Computed values

| Compound | Space group | Case | Functional | Remark | Result | lab value |
|---|---|---|---|---|---|---|
| CoPt2 | Immm | spins up-up-down-down | DFT (r2SCAN) | - | magnetization M 0.00 μ_B/atom | - |
| cubic MnZnGa$_{4}$O$_{8}$ | F$\bar{4}$3m, No. 216 | (111)-plane biaxial strain: -2% | DFT (PBEsol) | doubtful | hole effective mass (harmonic mean over directions) 3.552 m₀ | - |
| tetragonal GeS$_{2}$ | P4$_{2}$/nmc, No. 137 | ε_[001] = +1%, uniaxial | HSE06+D3 | - | cell volume per atom 23.2 Å^3/atom | unstrained GeS2 (I-42d): volume 22.88 Å³/atom (diffraction) |
| rhombohedral RbYS$_{2}$ | R$\bar{3}$m, No. 166 | +2.4% shear, axes [11$\bar{2}$0] and [0001] | DFT (r2SCAN) | - | E$_{strain}$ 1.376 meV per atom; shear stress τ 0.669 GPa | - |
| hexagonal CaLaGdCu$_{6}$ | P$\bar{6}$m2, No. 187 | - | hybrid DFT (HSE06) | - | D(E) averaged from about 0.4 eV below to about 0.4 eV above E$_{F}$ 0.488 states/eV per atom; spin polarization around the Fermi energy 5.02 %; largest local spin magnetic moment μ$_{spin}$ 7.231 Bohr magnetons | - |
| orthorhombic FeBi$_{2}$O$_{6}$ | Pnnm, No. 58 | - | LDA+U | - | D(E) averaged from about 0.4 eV below to about 0.4 eV above E$_{F}$ 0.290 states/eV per atom; spin polarization around the Fermi energy 13.61 %; largest local spin magnetic moment μ$_{spin}$ 2.829 Bohr magnetons | - |
| Nb6WSi | Pm-3 | - | DFT (r2SCAN) | - | ρ$_{calc}$ 9.310 g/cm^3; mean NN distance 2.633 Å; lattice parameter a 5.158 Å; average distance from the Nb site to its 14 nearest neighbors 2.997 Å | - |
| trigonal Al$_{6}$Te$_{2}$Se$_{3}$S | P3m1, No. 156 | (0001)-plane biaxial strain: -2% | HSE06+D3 | - | cell volume per atom 26.0 Å^3/atom | - |
| monoclinic ordered FeCu$_{2}$Al$_{2.5}$In$_{1.5}$ | C2, No. 5 | - | DFT (PBEsol) | - | enthalpy of formation -0.07 eV per atom | - |
| orthorhombic perovskite LaInO$_{3}$ | - | (001)-plane biaxial strain: +2.4% | HSE06@PBE | - | theoretical band gap E$_{g}$ 4.02 eV | - |
| V | Im-3m | - | TM | - | D(E) averaged from about 0.2 eV below to about 0.2 eV above E$_{F}$ 1.787 states/eV per atom; mean Fermi velocity ⟨v$_{F}$⟩ 3.905 10⁵ m/s | - |
| O4 Pd1 Pt1 Rb2 | #38 | +2.4% equibiaxial strain in (100) | DFT (PBEsol) | - | D(E) averaged from about 0.2 eV below to about 0.2 eV above E$_{F}$ 0.799 states/eV per atom; E$_{strain}$ 3.446 meV per atom; avg. in-plane stress (+ = tension) 1.240 GPa | - |
| monoclinic ordered Mg$_{0.25}$Hg$_{0.75}$Se$_{0.25}$S$_{0.25}$Te$_{0.5}$ | Cm, No. 8 | - | MACE-MPA-0 (machine-learned potential) | - | isotropic shear modulus μ (Hill approximation) 13.23 GPa; polycrystalline Young's modulus (Hill) 35.36 GPa; polycrystalline Poisson's ratio ν (Hill average) 0.336; polycrystalline P-wave velocity 2.888 km/s; transverse acoustic velocity v$_{T}$ in polycrystalline form 1.435 km/s; Debye temperature from elastic constants 150.9 K | - |
| cotunnite HfO$_{2}$ | - | uniaxially strained by +2% along [010], zero transverse strain | GW (G₀W₀@HSE06) | - | absorption edge at α = 10 μm⁻¹ 6.801 eV; reflectance R at λ = 589 nm 13.99 %; real refractive index (589 nm) 2.195; Im(ñ) at 589 nm 0.000; real refractive index (193 nm) 2.770; Im(ñ) at 193 nm 0.043 | unstrained HfO2 (phase not stated): refractive index 1.95 (infrared) |
| hexagonal K$_{2}$ScInO$_{4}$ | P$\bar{6}$m2, No. 187 | (0001)-plane biaxial strain: -1% | DFT (PBEsol) | - | electron effective mass 0.50 m₀ | - |
| Zn2Al3 | P-3m1 | - | PET-OMAD-S (machine-learned potential) | - | enthalpy of formation 0.13 eV per atom | - |
| Nb4CrOsB4 | P4/m | - | MACE-MPA-0 (machine-learned potential) | - | C$_{44}$ 197.9 GPa; polycrystalline Poisson's ratio ν (Hill average) 0.277; polycrystalline P-wave velocity 7.612 km/s; transverse acoustic velocity v$_{T}$ in polycrystalline form 4.228 km/s; Debye temperature from elastic constants 615.2 K | - |
| orthorhombic Ni$_{3}$Au$_{2}$Ga | Cmmm, No. 65 | - | DFT-LDA | - | theoretical band gap E$_{g}$ 0.00 eV | - |
| CsMnFeO6 | P-31c | - | DFT (r2SCAN) | not the ground state | ρ$_{calc}$ 4.099 g/cm^3; mean NN distance 1.950 Å; lattice parameter a 4.905 Å; c-axis lattice parameter 13.21 Å | - |
| triclinic C$_{10}$H$_{6}$F$_{2}$AuI$_{4}$N$_{2}$ | P$\bar{1}$, No. 2 | - | r2SCAN+D3(BJ) | - | cell volume per atom 17.1 Å^3/atom | - |
| K2MoF6 | P-3m1 | - | hybrid DFT (HSE06) | doubtful: the cells may be in different spin or electronic states, so their differences needn't come from the stated change | largest local spin magnetic moment μ$_{spin}$ 1.734 Bohr magnetons | - |
| trigonal MgHf$_{2}$Ni$_{4}$Al | P$\bar{3}$m1, No. 164 | - | MACE-MPA-0 (machine-learned potential) | - | lowest optical phonon frequency at Γ (imaginary shown as negative) 82.16 cm⁻¹ | - |
| tetragonal NaTaF$_{6}$ | P4$_{2}$/mcm, No. 132 | - | SG4 | - | hole effective mass (harmonic mean over directions) 5.141 m₀ | - |
| trigonal AuPbBi | P3m1, No. 156 | (0001)-plane biaxial strain: +1% | DFT (PBEsol) | - | D(E) averaged from about 0.2 eV below to about 0.2 eV above E$_{F}$ 0.447 states/eV per atom; mean Fermi velocity ⟨v$_{F}$⟩ 9.196 10⁵ m/s; E$_{strain}$ 0.278 meV per atom; avg. in-plane stress (+ = tension) 0.322 GPa | - |